Computed values

| compound | symmetry | functional | mean atomic volume [A^3/atom] | experiment |
|---|---|---|---|---|
| zirconium oxide sulfide (ZrOS) | P-4m2, tetragonal | DFT-LDA | 18 | ZrOS (P213): volume = 15.40 Å³/atom (diffraction) |